Calculated properties

crystal & symmetry & functional & result & expt. \\
\hline
SbBr$_{3}$ & P-31m & DFT-LDA & V/N 31.6 Å3/atom & SbBr3 (P212121): volume = 34.39 Å³/atom (diffraction) \\
SO$_{2}$ & Fm-3m & r2SCAN+D3(BJ) & total energy with respect to the Aea2 structure 1688 meV atom⁻¹ & - \\